Computed values

Task: estimate the MACE-MPA-0 (machine-learned potential) result for B₄CoFePt₂ (No. 6) ((100) biaxial strain, ε = +0.8%) (remark: doubtful: it relaxed to a cell whose proportions differ from the given one's by over 8%).
Answer: elastic strain energy 0.838 meV atom⁻¹ and mean biaxial stress (tension positive) 1.673 GPa

Q: What does PBEsol give for cobalt difluoride (No. 136)?
A: The highest spin magnetic moment among all atomic sites is 2.626 μB.
As measured, it has an ordered moment of 2.57 μB (rutile, powder, for Co, neutron diffraction).

Q: What does r2SCAN+D3(BJ)-ATM give for Al₂LaO₆Sc (No. 123) (keeping the LaYAl₂O₆ lattice)?
A: The computed bandgap energy is 2.33 eV.

Q: What does vdW-DF-cx give for Au₂S₆TeV₃ (No. 189) (remark: doubtful: the average over energy may be far from the value at the Fermi level itself, and can even change the other way)?
A: The electronic density of states near the Fermi level (within about 0.4 eV) is 0.426 states/eV per atom.

Q: What does PBE give for a 2D sheet of ordered Sb₂Se₁.₅Te₁.₅ (uniaxial strain of +0.75% parallel to the shortest primitive vector)?
A: The ionization potential is 5.21 eV.

Q: What does PBE+D3(BJ) give for Al₅Cu₃ (No. 25) (under uniaxial strain of -1.5% in the [001] direction)?
A: The electronic density of states near the Fermi level (within about 0.2 eV) is 0.335 states/eV per atom.

Q: What does PET-OMat-S (machine-learned potential) give for CNTaV (No. 156)?
A: The second-order elastic constant C44 is 144.1 GPa.

Task: estimate the MACE-MPA-0 (machine-learned potential) result for In₃O₆Sc (No. 146).
Answer: second-order elastic constant C44 63.53 GPa, ν_H 0.318, polycrystalline longitudinal sound velocity 6.239 km s⁻¹, transverse elastic wave velocity in the polycrystal 3.224 km s⁻¹ and Debye temperature (elastic) 457.8 K